C8H10BaN2O7 in C2/c, (110) surface, ending in H over BaHO, from the bulk band edges
functional: r2SCAN+rVV10
ionization potential (IP): 5.6 eV

Y6TeO12 in R-3, (0001) surface, ending in 3 O over 3 O and 3 Y, from the bulk band edges
functional: HSE06 hybrid DFT
ionization potential (IP): 7.2 eV

BaYCuSe3 in Cmcm, (010) surface, ending in half a plane of Ba over half a plane of Ba and 2 Se, from the bulk band edges
functional: r2SCAN+rVV10
ionization potential (IP): 2.2 eV

W3MoSe8(0001) surface in P-6m2, hexagonal, terminated by Se over W, Se, Se, W, Se, Se and Mo, from the bulk band edges
functional: HSE06 hybrid DFT
ionization potential (IP): 5.2 eV

ZnAl2Se3S in P1, (001) surface, ending in half a plane of Al over Se, from the bulk band edges
functional: r2SCAN meta-GGA
ionization potential (IP): 7.6 eV

Lu2Ru2O7(110) surface in Fd-3m, cubic, terminated by a half-occupied layer of O over a half-occupied layer of LuRu, a half-occupied layer of O and LuRuO3, from the bulk band edges
functional: r2SCAN meta-GGA
ionization potential (IP): 4.6 eV

Cu2CdGeSe3S in Cm, (001) surface, ending in half a plane of Cu over SeS, from the bulk band edges
functional: HSE06 hybrid DFT
ionization potential (IP): 5.5 eV

Fe2ScF9(0001) surface in P-3m1, trigonal, terminated by a half-occupied layer of F over Fe, from the bulk band edges
functional: r2SCAN+U
ionization potential (IP): 11.3 eV

SrMg2O3(001) surface in Immm, orthorhombic, terminated by SrO over Mg, from the bulk band edges
functional: HSE06 hybrid DFT
ionization potential (IP): 4.7 eV

BiHP4O12 in P-1, (010) surface, ending in H (out of HO) over O, O, P, O (out of HO) and PO, from the bulk band edges
functional: HSE06 hybrid DFT
ionization potential (IP): 9.1 eV

Mg5TeSe4(001) surface in I-4m2, tetragonal, terminated by a half-occupied layer of Mg over Te, from the bulk band edges
functional: HSE06 hybrid DFT
ionization potential (IP): 5.4 eV

matlockite-type barium fluoride chloride(100) surface in P4/nmm, tetragonal, terminated by BaClF over BaClF, from the bulk band edges
functional: HSE06 hybrid DFT
ionization potential (IP): 7.0 eV

SrCa3IrO6(11-1) surface in C2, monoclinic, terminated by Sr over CaO2, from the bulk band edges
functional: r2SCAN meta-GGA
ionization potential (IP): 2.7 eV

CdAsP(001) surface in I212121, orthorhombic, terminated by P over 2 Cd, from the bulk band edges
functional: r2SCAN meta-GGA
ionization potential (IP): 5.3 eV

GeS in P4/nmm, (100) surface, ending in GeS over GeS, from the bulk band edges
functional: r2SCAN+rVV10
ionization potential (IP): 4.9 eV
experiment: GeS (orthorhombic (GeS-type, Pnma)): ionisation energy = 5.7 eV (photoemission)

Ba5ZrN4F2(010) surface in Amm2, orthorhombic, terminated by F over 2 Ba, from the bulk band edges
functional: r2SCAN meta-GGA
remark: The ionisation energy lies outside the usual range, so it may be wrong
ionization potential (IP): 1.5 eV

GaZr2(PO4)3(01-12) surface in R-3c, rhombohedral, terminated by a half-occupied layer of GaO2 over PO2, from the bulk band edges
functional: r2SCAN meta-GGA
ionization potential (IP): 7.6 eV

InGeSbO6 in P42nm, (100) surface, ending in 2 O over O, from the bulk band edges
functional: HSE06 hybrid DFT
ionization potential (IP): 9.2 eV

LiLa2HO3 in Immm, (011) surface, ending in O over La, from the bulk band edges
functional: HSE06 hybrid DFT
ionization potential (IP): 4.8 eV

Sc3WO7(110) surface in C2221, orthorhombic, terminated by a half-occupied layer of O over 2 O and 2 Sc, from the bulk band edges
functional: r2SCAN+U
ionization potential (IP): 5.4 eV

BeZnGe2As4(001) surface in I-4, tetragonal, terminated by a half-occupied layer of As over ZnGe, from the bulk band edges
functional: HSE06 hybrid DFT
ionization potential (IP): 5.3 eV

AgGaTeS(110) surface in I212121, orthorhombic, terminated by AgGaTe2 over S, from the bulk band edges
functional: HSE06 hybrid DFT
ionization potential (IP): 5.8 eV

Mg3CdTe4(114) surface in P-4m2, tetragonal, terminated by Mg3CdTe4 over Mg3CdTe4, from the bulk band edges
functional: r2SCAN+rVV10
ionization potential (IP): 6.0 eV

Ba3NF3 in P21/m, (100) surface, ending in F over Ba, from the bulk band edges
functional: HSE06 hybrid DFT
ionization potential (IP): 2.7 eV

Sr3Se2S(001) surface in Immm, orthorhombic, terminated by a half-occupied layer of SrS over Sr, from the bulk band edges
functional: HSE06 hybrid DFT
ionization potential (IP): 4.9 eV

CuHg2GaS4 in I-4, (110) surface, ending in half a plane of CuHg over S, from the bulk band edges
functional: HSE06 hybrid DFT
ionization potential (IP): 6.6 eV

Sr2CaO3(21-32) surface in P-3m1, trigonal, terminated by Sr2CaO3 over Sr2CaO3, from the bulk band edges
functional: HSE06 hybrid DFT
ionization potential (IP): 4.7 eV

galena (PbS) in Fm-3m, (111) surface, ending in half a plane of Pb over S, from the bulk band edges
functional: HSE06 hybrid DFT
ionization potential (IP): 3.9 eV
experiment: PbS (Fm-3m): ionisation energy = 5 eV (photoemission threshold)

CdSnSbP(001) surface in Cc, monoclinic, terminated by a half-occupied layer of SbP over CdSn, from the bulk band edges
functional: HSE06 hybrid DFT
ionization potential (IP): 5.0 eV

Ba2MgMoO6 in Fm-3m, (100) surface, ending in MgMoO4 over O, from the bulk band edges
functional: HSE06 hybrid DFT
ionization potential (IP): 7.3 eV

La3AlO6(010) surface in Cmc21, orthorhombic, terminated by 2 O over O, from the bulk band edges
functional: r2SCAN meta-GGA
ionization potential (IP): 5.7 eV

Ca2ScWO6 in P21/c, (001) surface, ending in Ca2O2 over 2 O, from the bulk band edges
functional: r2SCAN+U
ionization potential (IP): 2.5 eV